Computed values

Q: What does PBEsol give for Ga₃Al₂N₅ [#160] (under biaxial strain of -0.75% in the (0001) plane)?
A: The reciprocal of the direction-averaged inverse hole effective mass is 0.552 m_0, the strain energy per atom is 1.841 meV per atom and the mean biaxial stress (tension positive) is -3.500 GPa.

Task: estimate the PBEsol result for Pt₂CuAl [#123] (uniaxially strained by +3.6% along [001], zero transverse strain).
Answer: DOS within ~0.2 eV of EF 0.222 states/eV per atom, strain energy per atom 14.16 meV per atom and applied uniaxial stress (σ > 0 for tension) 9.203 GPa

Q: What does r²SCAN+rVV10 give for cubic perovskite lanthanum aluminum oxide?
A: The volume per atom is 11 A^3/atom.
Measurements on it find a volume of 11.08 Å³/atom (diffraction).

Q: What does r²SCAN0 give for CaIrS₂O [#63] (at p = 2.5 GPa)?
A: The theoretical band gap is 0.0 eV.

Q: What does rSCAN give for TiNiSi₂ [#123] (remark: doubtful: it includes the strain energy of another functional's geometry)?
A: The formation energy from the elements is -0.5 eV per atom.

Q: What does r²SCAN give for CoOsO₄ [#12]?
A: The largest local spin magnetic moment μ_spin is 2.600 μ_B.

Task: estimate the MACE-MPA-0 (machine-learned potential) result for aluminum orthophosphate [#82].
Answer: volume per atom 16 A^3/atom
Measurements on AlPO4 (P3121) find a volume of 12.86 Å³/atom (diffraction).

Task: estimate the HSE06 result for SnGe₂Se₃ [#12] (remark: doubtful: the step to a band edge, which was taken from another method's bands, may not hold here).
Answer: theoretical band gap 0.0 eV

Task: estimate the r²SCAN result for ScGa₂N₃ [#44].
Answer: elastic Debye temperature θD 531.3 K

Q: What does PBEsol give for Mg₃CdF₈ [#65] (remark: doubtful)?
A: The reciprocal of the direction-averaged inverse hole effective mass is 1.554 m_0.

Q: What does LDA give for ScGaAlN₃ [#156] ([11̄00], [112̄0] shear strain component = +3.6%)?
A: The theoretical minimum direct band gap is 1.707 eV.

Q: What does HSE06@PBE give for gamma-HAlO₂ [#36] (under biaxial strain of -0.8% in the (010) plane)?
A: The theoretical minimum direct band gap is 7.262 eV.